DFT results

Cl2 Rb1 (#139), +3% biaxial strain in the (110) plane by r2SCAN+D3(BJ) → average volume per atom 35.9 Å^3/atom
C9H11ClN2O (#2), at 2 GPa by HSE06+D3 → average volume per atom 8.9 Å^3/atom [experiment: C9H11ClN2O (P-1) at ambient pressure: volume = 10.41 Å³/atom (293 K, diffraction)]
Ti2CuAl3 (P63/mmc) by GGA-PBEsol → average volume per atom 14.9 Å^3/atom
SrMgNiPdSi2 (Cm) by r2SCAN meta-GGA → average volume per atom 18.5 Å^3/atom
Ag2 Mg1 O4 Si1 (#82), at 4 GPa by SCAN → average volume per atom 12.5 Å^3/atom
Ag3Au5Al6 (Amm2), at 2.5 GPa by r2SCAN meta-GGA → average volume per atom 16.1 Å^3/atom
Pb3 S2 Sn3 Te4 (#6), +0.5% uniaxial strain along [100] by N12 → average volume per atom 30.9 Å^3/atom
Co2 Fe5 Ni1 (#139), -2% biaxial strain in the (001) plane by r2SCAN meta-GGA → average volume per atom 11.3 Å^3/atom
Ga2 Mg2 S5 (#164), +2% biaxial strain in the (0001) plane by BEEF-vdW → average volume per atom 21.9 Å^3/atom
Mg4 S1 Te5 Zn2 (#156) by r2SCAN meta-GGA → average volume per atom 24.1 Å^3/atom
ferberite (FeWO4) by r2SCAN meta-GGA → average volume per atom 11.0 Å^3/atom [experiment: volume = 11.31 Å³/atom (diffraction)]
Pd5AuAgIn5 (Cm), +1% biaxial strain in the (100) plane by r2SCAN meta-GGA → average volume per atom 20.8 Å^3/atom
BaCdAu2As2 (P-3m1) by GGA-PBEsol → average volume per atom 22.6 Å^3/atom
Bi1 Ca2 In1 S5 (#36), at 6 GPa by CHGNet 0.3.0 (machine-learned potential) → average volume per atom 21.3 Å^3/atom
Hf1 O4 Sr2 (#139), at 15 GPa by r2SCAN meta-GGA → average volume per atom 13.9 Å^3/atom
As2 Cu2 K1 Rb3 (#6) by BEEF-vdW → average volume per atom 32.6 Å^3/atom
WTiSn2Se8 (C2/m) by r2SCAN meta-GGA → average volume per atom 25.7 Å^3/atom
AuBe5-type UNi5 by GAM → average volume per atom 13.2 Å^3/atom
B4 Nb1 (#71) by HISS → average volume per atom 8.9 Å^3/atom
Ag1 Hg1 O2 P1 S2 (#5) by r2SCAN meta-GGA → average volume per atom 19.6 Å^3/atom
Cu1 Zn7 (#69) by r2SCAN meta-GGA → average volume per atom 13.8 Å^3/atom
Ta11Cr (Cmmm), at 12 GPa by MACE-MPA-0 (machine-learned potential) → average volume per atom 16.8 Å^3/atom
Sn4 Te5 Zn1 (#166) by GGA-PBEsol → average volume per atom 29.3 Å^3/atom
Mg6 S2 Se1 Te3 (#156) by GGA-PBEsol → average volume per atom 28.2 Å^3/atom
cubic RbMgF3 by r2SCAN meta-GGA → average volume per atom 13.3 Å^3/atom
Ge1 Si5 Sn6 (#156), +0.75% biaxial strain in the (11-20) plane by GGA-PBEsol → average volume per atom 27.2 Å^3/atom
Cl1 Hf1 I3 (#186) by HSE06+D3 (remark: doubtful: two programs disagree under rev-vdW-DF2) → average volume per atom 49.3 Å^3/atom
Pb3 S2 Se4 Zn3 (#164) by GGA-PBEsol → average volume per atom 22.2 Å^3/atom
Sb2 U1 (#129) by GGA-PBEsol → average volume per atom 25.7 Å^3/atom [experiment: volume = 26.59 Å³/atom (diffraction)]
Mn1 O6 Pb2 W1 (#225) by GGA-PBEsol → average volume per atom 12.7 Å^3/atom
In1 Sn1 V6 (#200) by SevenNet-l3i5 (machine-learned potential) → average volume per atom 15.5 Å^3/atom
Si1 U3 (#139), started as Fmmm by r2SCAN meta-GGA → average volume per atom 18.9 Å^3/atom [experiment: Si1 U3 (Pm-3m): volume = 20.52 Å³/atom (diffraction)]